Compound & Space group & System & Functional & Remark & Result & expt. \\
\hline
MgZn5S3Se3 & Pm & - & LAK & doubtful: it includes the strain energy of another functional's geometry & E_form -1.07 eV atom⁻¹ & - \\
Cd3Hg2S3Se2 & R3m & -1.5% biaxial strain in the (0001) plane & r²SCAN & - & calculated lowest direct band-gap energy E_dir 0.188 eV & - \\
Li3Al2 & R-3m & +3% biaxial strain in the (0001) plane, other dimensions held & GGA-PBEsol & doubtful & shortest Li–neighbor distance in the first coordination shell 2.746 angstrom & - \\
BiSbN2F2 & - & free-standing 2D crystal, on the lattice of BiAsN2F2 & PBE+D3 & - & ionization energy 5.97 eV & - \\
CdS & P6_3mc & +1.2% shear strain between [11-20] and [1-100] & GGA-PBE & - & electron band mass 0.12 m₀ & unstrained CdS (phase not stated): electron mass 0.21 m_e (averaged effective mass) \\
Zn6S5Se & P3m1 & - & GGA-PBE & - & volume 20.7 Å^3/atom & - \\
Cd3Mn2Te5 & R-3m & no spin & GGA-PBEsol & - & volume 23.0 Å^3/atom & - \\
NbZr2CN2 & I4mm & - & MACE-MPA-0 (machine-learned potential) & - & E_form -1.28 eV atom⁻¹ & - \\
InGaO3 & R32 & -0.5% biaxial strain in the (11-20) plane & optB88-vdW & doubtful & hole effective mass (harmonic mean over directions) 2.175 m₀ & - \\
RhCo2Pt3 & P4/mmm & +1% uniaxial strain along [100], other dimensions held & GGA-PBE & - & net spin moment 0.81 μB per atom & - \\
ScGa2Al2N5 & C2/m & - & PET-OMat-S (machine-learned potential) & - & volume 9.6 Å^3/atom & - \\
beta-brass (CuZn) & Pm-3m & - & GGA-PBEsol & - & density ρ 8.662 g cm⁻³; nearest-neighbor distance averaged over all atoms 2.523 angstrom; cell parameter a 2.913 angstrom; shortest Cu–X distance (X any atom) 2.523 angstrom & density 8.32 g/cm³ (zhanghengite, calculated from X-ray cell), a = 2.94 Å (β', B2, phase below 450 °C) \\
VTa2NbO8 & Cmmm & -2% biaxial strain in the (010) plane & GGA-PBEsol & - & volume 11.0 Å^3/atom & - \\
orthorhombic CsPbBr3 & Pnma & -2.4% biaxial strain in the (001) plane & GGA-PBEsol & - & E_strain 4.204 meV/atom; average in-plane stress (σxx + σyy)/2 (tensile > 0) -0.793 GPa & - \\
Ba3Au2 & R-3 & +2% biaxial strain in the (0001) plane & GGA-PBEsol & - & calculated VBM–CBM gap 0.00 eV & - \\
MgAl3B8 & Pmmm & +3.6% biaxial strain in the (001) plane, other dimensions held & PET-MAD-S 1.6 (machine-learned potential) & - & lowest zone-center optical phonon frequency (negative if imaginary) 183.7 1/cm & - \\
tetrataenite (NiFe) & - & started as P4/mmm & GGA-PBEsol & - & density ρ 8.847 g cm⁻³; nearest-neighbor distance averaged over all atoms 2.466 angstrom; cell parameter a 2.466 angstrom; c lattice constant 3.534 angstrom; shortest Ni–X distance (X any atom) 2.466 angstrom & a = 2.533, c = 3.582 Å (diffraction); NiFe (tetrataenite, P4/mmm): density 8.275 g/cm³ (calculated from cell) \\
Li6AsO5Cl & F-43m & +1.5% biaxial strain in the (001) plane & HSE06@PBE & - & calculated lowest direct band-gap energy E_dir 5.581 eV & - \\
rocksalt HfN & Fm-3m & -3% uniaxial strain along [001], other dimensions held & GGA-PBE & doubtful & E_strain 21.82 meV/atom & - \\
NaCl-type LaAs & - & - & GGA-PBEsol & - & Hill shear modulus 43.27 GPa; Hill Young's modulus EH 107.9 GPa; elastic stiffness coefficient c11 170.1 GPa; elastic stiffness coefficient c12 21.38 GPa; elastic stiffness coefficient c44 29.63 GPa; ν (Hill average) 0.247 & - \\
Zr2Au2In & P4/mbm & - & LDA & doubtful: it includes the strain energy of another functional's geometry & E_form -0.59 eV atom⁻¹ & - \\
ilmenite-type LiNbO3 & - & - & r2SCAN0 & - & calculated VBM–CBM gap 6.58 eV & LiNbO3 (R3c): optical gap 3.78 eV \\
CoMnV2O7 & C2 & - & HSE & - & largest single-site spin moment (m_max) 4.415 μ_B & - \\
cubic LaFeO3 & Pm-3m & - & r²SCAN & doubtful & largest single-site spin moment (m_max) 3.720 μ_B & LaFeO3 (Pnma): ordered moment 4.4 μB (for Fe, at 110 K, by neutron diffraction, on a polycrystal) \\
Ag4CuNiSn2 & Pmm2 & - & MACE-MPA-0 (machine-learned potential) & - & E_form 0.04 eV atom⁻¹ & - \\
ZrNCl & - & free-standing 2D crystal, +1.2% biaxial strain in its plane & r²SCAN & - & EA 4.65 eV & - \\
NbO2 & Fm-3m & - & GGA-PBEsol & - & calculated VBM–CBM gap 0.00 eV & NbO2 (I41/a): band gap 0.88 eV \\
PtTe2 & - & free-standing 2D crystal & SevenNet-l3i5 (machine-learned potential) & - & mean 2D Young's modulus 18.66 N/m & - \\
CuGaSi & P4/nmm & - & PET-OMat-S (machine-learned potential) & - & volume 16.1 Å^3/atom & - \\
KInHf2O6 & P4/mmm & - & GGA-PBEsol & - & volume 13.4 Å^3/atom & - \\
CdFePBr & - & free-standing 2D crystal & HSE & not the ground state & calculated VBM–CBM gap 0.00 eV & - \\
HfZrNbN3 & Imm2 & -2% uniaxial strain along [100] & GGA-PBE & - & volume 11.5 Å^3/atom & - \\